DFT results

formula  symmetry  case  measured  theory  remark  result
tetragonal TlZnLuC₂  P-4m2  -  -  SevenNet-0 (machine-learned potential)  without LO-TO splitting  top optical phonon 488 cm-1
cubic ordered LiBr₀.₇₅Cl₀.₂₅  Pm-3m  +2.25% shear strain between [001] and [110]  -  DFT (PBE)  doubtful  hole mass (harmonic mean over directions) 0.969 m_e
Ga2PAs  Pmn21  -1% biaxial strain in the (001) plane  -  DFT (r2SCAN)  -  volume 21.2 Å³/atom
tetragonal KCsBrI  P4mm  +1% biaxial strain in the (100) plane  -  DFT (PBEsol)  -  volume 47.2 Å³/atom
orthorhombic ordered Mg₀.₅Zn₀.₅Se  Pmn2₁  -  -  HSE06@PBE  -  theoretical band gap 2.90 eV
trigonal Mo₂W₂S₇Te  P3m1  -  -  rev-vdW-DF2  doubtful: it includes the strain energy of another functional's geometry  energy of formation -0.86 eV/atom
hexagonal ordered Ge₀.₅Si₀.₅C  P-6m2  -0.75% biaxial strain in the (0001) plane  -  DFT (LDA)  -  volume 14.2 Å³/atom
Ga2InB3Sb6  R3  at 3 GPa  -  rev-vdW-DF2  -  density 6.283 g/cm³; mean distance to the nearest neighbour 2.194 Å; mean distance from the Sb site to its first shell of neighbours 2.264 Å
B20 AlPt  P2₁3  -  -  DFT (r2SCAN)  doubtful  density of states within about 0.2 eV of the Fermi level 0.157 states/eV per atom
tetragonal Au₂LiNaSe₂  P4mm  -  -  DFT (PBEsol)  -  density 8.173 g/cm³; mean distance to the nearest neighbour 2.813 Å; lattice constant a 4.065 Å; lattice constant c 7.153 Å; mean distance from the Au site to its 12 nearest neighbours 2.909 Å
1T-PtSe₂  P-3m1  +2% biaxial strain in the (0001) plane  unstrained PtSe2 (1T, P-3m1): a = 3.728, c = 5.081 Å; unstrained PtSe2 (P-3m1): density 9.53 g/cm³  PBE+D3(BJ)  -  lattice constant a 3.847 Å; lattice constant c 4.693 Å; density 9.746 g/cm³; mean distance to the nearest neighbour 2.543 Å; shortest distance from Pt to its first shell of neighbours 2.543 Å; longest distance from Pt to its first shell of neighbours 2.543 Å
Sb4SeTe5  R-3m  -1.5% biaxial strain in the (001) plane  -  PET-OMat-S+D3(BJ) (machine-learned potential)  -  energy relative to the unstrained cell 0.794 meV/atom; mean in-plane stress, positive in tension -0.445 GPa
rhombohedral KNbO3  R3m  +1% biaxial strain in the (0001) plane  -  DFT (PBE)  -  theoretical band gap 2.66 eV
InAlSe3  P63/mmc  -  -  DFT (PBE)  -  density 5.026 g/cm³; mean distance to the nearest neighbour 2.587 Å; lattice constant a 4.217 Å; lattice constant c 16.25 Å; mean distance from the Se site to its first shell of neighbours 2.684 Å
tetragonal MnCu₃Sb₂  P4mm  -  -  DFT (PBE)  -  energy of formation 0.06 eV/atom
Al4S3Se3  P2/m  -  -  r2SCAN+D3(BJ)  -  mean distance from the Al site to its 6 nearest neighbours 2.523 Å